* SrPdSiGe₂ in Fmm2: HSE density of states within about 0.4 eV of the Fermi level 0.300 states/eV per atom
* IrPb₂ in Fm3̄m: PET-MAD-S 1.6 (machine-learned potential) highest zone-centre vibration of the computed cell 124.0 cm⁻¹
* Cd₇S₄Se₃ in R3m: GGA-PBEsol lowest optical phonon at the zone centre (negative if imaginary) 20.10 cm⁻¹, mean lattice thermal conductivity at 300 K 5.317 W/(m K), lattice thermal conductivity across the c axis at 300 K 5.716 W/(m K), lattice thermal conductivity along the c axis at 300 K 4.520 W/(m K), mean lattice thermal conductivity at 300 K with a single isotope of each element 5.461 W/(m K)
* Lu₂O₃ in Pnma: AM05 calculated band gap 2.70 eV; vs measured: Lu2O3 (cubic, Ia-3): band gap 5.8 eV
* NaLiS in F4̄3m: GGA-PBEsol bulk modulus 34 GPa
* ZrVBr₆ in P3̄1m, at a pressure of 1.5 GPa: vdW-DF2 volume 30.1 Å³ per atom
* antiperovskite Ca₃SnO: HSE calculated band gap 0.38 eV
* NiCuAl2 in Fm-3m: HSE elastic constant C44 115.1 GPa, Poisson's ratio (Hill average) 0.299, longitudinal speed of sound in a polycrystal 6.376 km/s, transverse speed of sound in a polycrystal 3.415 km/s, elastic Debye temperature 490.6 K
* MnGa₄ in Im3̄m, -1% (001) biaxial strain: OFR2 calculated band gap 0.00 eV; vs measured: unstrained MnGa4 (Im-3m): band gap 0 eV (a metal, no gap)
* TaMoRu4Rh2 in P4/mmm: GGA-PBEsol bulk modulus 309 GPa
* FeIr2Rh2 in Cm: BLYP (remark: not the ground state) density of states within about 0.4 eV of the Fermi level 1.199 states/eV per atom, spin polarisation near the Fermi level 1.46 %, largest spin moment on one atom 2.991 μB
* Ca2AgPtIn4 in Amm2: GGA-PBEsol volume 22.7 Å³ per atom
* hexagonal HfB₂: GGA-PBEsol (remark: without LO-TO splitting) highest zone-center phonon 827 cm⁻¹
* TiCuB in P3̄m1: GGA-PBEsol volume 11.3 Å³ per atom
* BeCdGe₂Sb₄ in I4̄: GGA-PBEsol formation energy 0.09 eV per atom
* 2H-SiC, -4.5% [0001] uniaxial strain: mBEEF energy relative to the unstrained cell 38.84 meV/atom, uniaxial stress, positive in tension -27.03 GPa